MnMg<sub>2</sub>PBr<sub>3</sub> (Pmm2) by r²SCAN -> volume per atom 28 Å³/atom
W<sub>2</sub>AlKO<sub>8</sub> (P-3m1) by PBE -> volume per atom 17 Å³/atom
half-Heusler MgLiP by HSE06 -> B (HSE06) 58 GPa, shear modulus calculated with the HSE06 hybrid functional 46 GPa, Young's modulus E from the HSE06 hybrid functional 109 GPa
V<sub>2</sub>TeO<sub>6</sub> (C2/c) by r2SCAN+rVV10 -> formation energy -2.1 eV atom⁻¹
SnNaP (P6<sub>3</sub>mc) by rev-vdW-DF2 -> crystallographic density D<sub>x</sub> 3.74 g/cm^3, ΔE vs. competing phases -40 meV/atom
Ir<sub>5</sub>TaBaB<sub>2</sub> (P4/mmm) by PBE -> crystallographic density D<sub>x</sub> 14.34 g/cm^3, cohesive energy per atom 7.02 eV atom⁻¹, electronic density of states at the Fermi level N(E<sub>F</sub>) 0.20 per eV per atom
VRe6B3 (P63mc) by r²SCAN -> volume per atom 12 Å³/atom
OsLiO<sub>3</sub> (Pnma) by r²SCAN -> max. AM spin splitting 0.28 eV, avg. altermagnetic splitting ΔE<sub>avg</sub> 0.042 eV, stabilization energy of the best altermagnetic state over the best non-altermagnetic state 29.9 meV per magnetic atom
AlInMgS<sub>4</sub> (I-4) by PBE -> magnetic moment per atom 0.0 μB per atom
SnBa<sub>2</sub>OS<sub>3</sub> (P2<sub>1</sub>/m) by HSE06 -> calculated band gap 3.6 eV
Ga<sub>2</sub>FeHf<sub>6</sub> (P-62m), no spin by r²SCAN -> bulk modulus B<sub>0</sub> 125 GPa
K<sub>3</sub>CsSe (Pm-3m) by PBE -> volume per atom 59 Å³/atom
CuTcPa<sub>2</sub> (Fm-3m) by r²SCAN -> formation energy 0.0 eV atom⁻¹
CsAgBrCl2 (I4/mmm) by HSEsol -> formation energy -1.1 eV atom⁻¹
Al<sub>2</sub>HgTe<sub>4</sub> (I-42m) by HSEsol -> calculated band gap 1.9 eV
cryolite-type Na3CuF6 (P21/c) by r²SCAN -> crystallographic density D<sub>x</sub> 3.43 g/cm^3, ΔE vs. competing phases -60 meV/atom, cohesive energy per atom 3.77 eV atom⁻¹
V<sub>8</sub>Li<sub>2</sub>O<sub>5</sub>N<sub>5</sub> (P-6m2) by HSE06 -> calculated band gap 0.0 eV
EuPtZn2Ge (I4mm) by r²SCAN -> crystallographic density D<sub>x</sub> 9.53 g/cm^3, ΔE vs. competing phases 6 meV/atom, cohesive energy per atom 3.61 eV atom⁻¹, electronic density of states at the Fermi level N(E<sub>F</sub>) 0.64 per eV per atom
LuBiO3 (R3c) by r2SCAN+rVV10 -> formation energy -2.6 eV atom⁻¹
InAgS<sub>2</sub> (P3m1) by r2SCAN+rVV10 -> magnetic moment per atom 0.0 μB per atom
anatase TiO2 (I41/amd) by PBE -> calculated band gap 2.1 eV [observed: band gap 3.17 eV (powder, 295 K, diffuse reflectance)]
Zn<sub>3</sub>CuZr<sub>2</sub> (P6/mmm) by r²SCAN -> formation energy -0.3 eV atom⁻¹
CrLi<sub>2</sub>O<sub>3</sub> (Cmc2<sub>1</sub>) by r2SCAN+U -> formation energy -2.2 eV atom⁻¹
AlHf<sub>3</sub>N (Cmcm) by r²SCAN -> volume per atom 17 Å³/atom